Computed values

formula & symmetry & case & functional & remark & result & expt. \\
\hline
YSBr & Pmmn & - & optB86b-vdW & - & volume 29 Å³/atom & - \\
Heusler YPd$_2$Pb & No. 225 & - & r2SCAN meta-GGA & - & theoretical band gap 0.0 eV & band gap 0 eV (BiF3 type, a metal, no gap) \\
hexagonal Hf$_3$V$_2$Ge$_3$ (hafnium vanadium germanide) & No. 193 & - & r2SCAN meta-GGA & - & elongation of the equilibrium shape 1.01; flatness of the equilibrium shape 1; share of the equilibrium shape on its main form of face 45.4 %; mean surface energy of the equilibrium shape 1.97 J/m²; formation energy of a 5 nm particle -0.432 eV per atom; sphericity of the equilibrium shape 0.95 & - \\
cubic BiRhTe (bismuth rhodium telluride) & No. 198 & - & r2SCANh & - & volume 23 Å³/atom & - \\
orthorhombic GeS & - & start: r²SCAN & G0W0@r2SCAN & - & least direct gap by G0W0 from r2SCAN 1.87 eV; excess of the least direct gap over the band gap by G0W0 from r2SCAN 0.16 eV & smallest direct gap 1.7 eV (single crystal, 20 K, photoreflectance) \\
tetragonal Ba$_8$Sr$_{23}$CdO$_{32}$ (barium strontium cadmium oxide) & No. 123 & no spin & PBE0 & - & formation energy -2.6 eV/atom & - \\
NdZnAsO & R-3m & - & r2SCAN meta-GGA & - & volume 19 Å³/atom & - \\
BaAg2GeTe4 & I222 & - & HSE06 hybrid DFT & - & complexity factor of the holes in HSE06 1.0; hole mass in HSE06, in the lightest direction 0.28 mₑ; hole mass in HSE06, in the heaviest direction 0.68 mₑ; least vertical distance from the holes' band to the next, near its edge, in HSE06 1.15 eV; assured complexity factor of the holes in HSE06 1.0; assured density-of-states mass of the holes in HSE06 0.41 mₑ & - \\
monoclinic LaP$_5$ (lanthanum phosphide) & No. 11 & (10-2) face & r2SCAN meta-GGA & - & surface energy 0.7 J/m2 & - \\
monoclinic SrCo$_2$O$_4$ (strontium cobalt oxide) & No. 11 & - & r2SCAN meta-GGA & - & magnetic moment 0.0 μB/atom & - \\
Ag2SnTe2S & Cmc21 & Zn on Ag's site & r2SCAN+rVV10, against HSE06's band edges & - & defect's donor level, below the conduction-band bottom 0.07 eV; defect's deepest level, from the nearer band edge 0.07 eV & - \\
cubic intermetallic Fe$_2$CoSn & No. 216 & - & r2SCAN meta-GGA & - & density 9.02 g/cm³; energy above competing phases 201 meV/atom; cohesive energy 4.24 eV/atom; states at Fermi level 0.92 per eV per atom & - \\
CuCd2GaTe4 & I-42m & Na on Cd's site & the study of a defect (r2SCAN, against HSE06's band edges) & - & defect's formation energy in mid-gap, under the growth that favours it 0.43 eV & - \\
trigonal SnGeTe$_3$ & No. 162 & neutral tin vacancy ($\mathrm{V_{Sn}}$), Sn-rich & r2SCAN meta-GGA & - & formation energy 1.4 eV & - \\
orthorhombic NaLiW$_4$O$_{12}$ (sodium lithium tungsten oxide) & No. 38 & - & r2SCAN meta-GGA & - & formation energy -2.3 eV/atom & - \\
rhombohedral Cd$_3$IrO$_6$ (cadmium iridium oxide) & No. 148 & - & r2SCAN meta-GGA & - & magnetic moment 0.0 μB/atom & - \\
tetragonal CaZr$_4$N$_5$ (calcium zirconium nitride) & No. 87 & - & r2SCAN meta-GGA & - & volume 12 Å³/atom & - \\
AlSiCN & P3m1 & interstitial As & the study of a defect (r2SCAN, against HSE06's band edges) & - & defect's formation energy in mid-gap, under the growth that favours it 9.53 eV; interstitial's formation energy in mid-gap, from its element 9.53 eV & - \\
tetragonal MgAl$_2$GeN$_4$ & No. 121 & - & G0W0 with spin-orbit coupling & - & theoretical band gap 5.4 eV & - \\
CaTi4(PO4)6 & R-3 & (10-17) surface & r2SCAN meta-GGA & perhaps lowered by a distortion & surface energy 1.0 J/m2 & - \\
cubic BaSnO$_3$ & No. 221 & - & evGW0 from r2SCAN & - & least direct gap by evGW0 3.74 eV & smallest direct gap 3.5 eV (single crystal, onset of direct absorption, approximate, ellipsometry) \\
monoclinic intermetallic Ta$_5$Ni(20-1) surface & No. 12 & - & r2SCAN meta-GGA & on the Ta side of (20−1), next to Ta & barrier to splitting gaseous CH4 in r2SCAN 0.423 eV; barrier to splitting adsorbed CH4 in r2SCAN 0.54 eV; transition-state energy for splitting CH4 in r2SCAN 0.42 eV; energy of CH4's fragments side by side in r2SCAN -1.51 eV & - \\
Re3Ni & Pmmn & - & r2SCAN+rVV10 & - & theoretical band gap 0.0 eV & - \\
tetragonal Mg$_2$Rh$_4$GaGe (magnesium rhodium gallium germanide) & No. 123 & - & r2SCAN meta-GGA & - & formation energy -0.7 eV/atom & - \\